Benchmark for K2Pt(CN)6 (P-31m)

Volume
- expt.: 21.02 Å³/atom (296 K, diffraction)
- calculated, GGA-PBEsol: 21.2 Å³/atom
- calculated, r²SCAN: 21.26 Å³/atom
- calculated, r2SCAN+rVV10: 20.72 Å³/atom

Lattice constant a
- expt.: 7.393 Å (296 K, diffraction)
- calculated, HSE: 7.455 Å
- calculated, GGA-PBEsol: 7.381 Å

Lattice constant c
- expt.: 6.661 Å (296 K, diffraction)
- calculated, HSE: 6.762 Å
- calculated, GGA-PBEsol: 6.74 Å